Simulation summary

cubic Ba2ZrTiO6 in No. 225 | HSE06 hybrid DFT | calculated largest energy gap near the Fermi level 3.892 eV | calculated energy gap between occupied and unoccupied states 3.892 eV; vs measured: Ba2ZrTiO6 (alloy, Pm-3m): band gap = 3.3 eV (diffuse reflectance)
tetragonal In4Ga2P3As3 in No. 115, neutral In_Ga defect, 24-atom cell | HSE06 hybrid DFT | calculated largest energy gap near the Fermi level 1.116 eV | calculated energy gap between occupied and unoccupied states 1.116 eV
triclinic Mg2Cd2STe3 in No. 1, As_Te defect (next to 3 Cd and 1 Mg), 1 in 12 | DFT (PBEsol) | calculated largest energy gap near the Fermi level 1.038 eV | calculated energy gap between occupied and unoccupied states 0.000 eV
Ruddlesden-Popper Ba2SnO4 in I4/mmm | WC | calculated largest energy gap near the Fermi level 2.653 eV | calculated energy gap between occupied and unoccupied states 2.653 eV
cubic ThRhSb in No. 216, neutral v_Th defect, 24-atom cell | r2SCAN meta-GGA | calculated largest energy gap near the Fermi level 0.653 eV | calculated energy gap between occupied and unoccupied states 0.000 eV
Ag2ZnSiTe4 in I-4, Sb substituting for Si, 12.5% Sb | r2SCAN meta-GGA | calculated largest energy gap near the Fermi level 0.302 eV | calculated energy gap between occupied and unoccupied states 0.079 eV
trigonal Be2HgZnTe4 in No. 156, Sb_Te defect (next to 1 Be and 3 Zn), 1 in 16 | HSE06 hybrid DFT | calculated largest energy gap near the Fermi level 1.363 eV | calculated energy gap between occupied and unoccupied states 0.000 eV
orthorhombic InGa3Al2N6 in No. 25, O_N defect (site 4 of 4), 8.33% O | r2SCAN meta-GGA | calculated largest energy gap near the Fermi level 1.304 eV | calculated energy gap between occupied and unoccupied states 0.000 eV